First-principles data

V8C7 (Fm-3m)
functional: r²SCAN
magnetic moment per atom: 0.00 Bohr magnetons per atom

Rb2Hg3Se2S2 (Pbcn)
functional: r²SCAN
calculated bandgap: 1.86 eV

NbW3C3N (Pmm2)
functional: r²SCAN
magnetic moment per atom: 0.00 Bohr magnetons per atom

ZnCo2O4 (Fd-3m)
functional: r²SCAN
bulk modulus K: 230 GPa

PbSn3Se4 (R3m)
functional: r2SCAN+rVV10
ΔHf: -0.49 eV/atom

Ba6V4SeS15 (R3m)
functional: r²SCAN
magnetic moment per atom: 0.00 Bohr magnetons per atom

Mo6O3Br8 (Pm-3m)
functional: r²SCAN
ΔHf: -0.92 eV/atom

Ga2Al4S9 (Cc)
functional: r²SCAN
D_calc: 2.71 g/cm³
formation energy with respect to competing phases: 6 meV/atom
cohesive energy per atom: 4.21 eV/atom

In2Ga3O7 (R-3m), (0001) surface
functional: r²SCAN
surface energy γ: 0.04 J/m^2

BeZn2GeP2Se2 (Pmm2), temperature: 300
functional: Boltzmann equation in PET-MAD, on a structure that the potential relaxed and DFT didn't
directionally averaged lattice contribution to the thermal conductivity at room temperature (MLFF + BTE): 20.23 W/(m K)
largest principal value of the lattice thermal conductivity tensor at room temperature (machine learning interatomic potential, phonon BTE): 24.28 W/(m K)
LTC in the most thermally resistive direction at room temperature from the phonon Boltzmann equation with MLIP force constants: 14.15 W/(m K)
κL anisotropy (max/min) at room temperature from the phonon BTE with an ML potential: 1.72
isotropic average of κl at room temperature in the absence of isotopic disorder (MLFF-based Boltzmann transport calculation): 21.79 W/(m K)
phonon ⟨Γ/ω⟩ at room temperature (MLIP, BTE): 0.63 %

Ag2NiTeO6 (Imma)
functional: r2SCAN+U
atomic volume: 12.5 Å³ per atom

HfCl2 (P63/mmc), temperature: 300
functional: r2SCAN+rVV10
c-axis phonon thermal conductivity κph at room temperature (Boltzmann transport equation, r²SCAN meta-GGA): 1.62 W/(m K)

magnesium silicon arsenide (P41212)
functional: HSE
calculated bandgap: 1.75 eV
measured: MgSiAs2 (I-42d): optical gap = 1.83 eV (at an unstated temperature)

TlBa2BiTi4O12 (Amm2)
functional: HSE
calculated Eg (with SOC): 2.82 eV

CoScTe (F-43m), (110) surface, no spin
functional: r²SCAN
surface energy γ: 1.26 J/m^2

Cu9Cd3SnSb3S13 (R3)
functional: HSE
calculated Eg^dir: 2.08 eV
D_calc: 4.97 g/cm³
formation energy with respect to competing phases: 8 meV/atom